Cs2Cu2TiSe4 [No. 132] by DFT (r2SCAN) => mean atomic volume 27.6 Å³/atom; vs measured: volume 27.08 Å³/atom (153 K, diffraction)
NaZnAs [Pca21] by DFT (r2SCAN) => mean atomic volume 22.7 Å³/atom
NaBa2Tl9 [No. 123] by DFT-PBEsol => mean atomic volume 29.9 Å³/atom
Ba6AuInN2 [No. 11] by DFT (r2SCAN) => mean atomic volume 34.5 Å³/atom
K2AuH2 [No. 139] by r²SCAN+rVV10 => mean atomic volume 27.0 Å³/atom
RbMgPS4 [No. 82] by r²SCAN+rVV10 => mean atomic volume 25.8 Å³/atom
Cs2Ca(TeO3)2 [No. 166] by r²SCAN+rVV10 => mean atomic volume 20.4 Å³/atom
LiSc2In [No. 225] by DFT (r2SCAN) => mean atomic volume 21.6 Å³/atom
Mg2PdPt4Zn3 [Pmmm] by DFT-PBEsol => mean atomic volume 14.4 Å³/atom
SeO3 [No. 167] by DFT (r2SCAN) => mean atomic volume 9.5 Å³/atom; vs measured: SeO3 (P-421c): volume 15.32 Å³/atom (diffraction)
Sb5Te4 [No. 12], non-spin-polarized by DFT (r2SCAN) => mean atomic volume 33.9 Å³/atom
CoCu2AgAu7O2 [R3m] by r²SCAN+rVV10 => mean atomic volume 14.5 Å³/atom
Sr2Rh3Pd [R-3m] by DFT-PBEsol => mean atomic volume 18.7 Å³/atom
zircon-type ScAsO4 by r²SCAN+D4 => mean atomic volume 11.4 Å³/atom
Na2PbTeO6 [No. 148] by hybrid DFT (HSE06) => mean atomic volume 12.2 Å³/atom
PdAl2 [No. 225] by r²SCAN+rVV10 => mean atomic volume 17.0 Å³/atom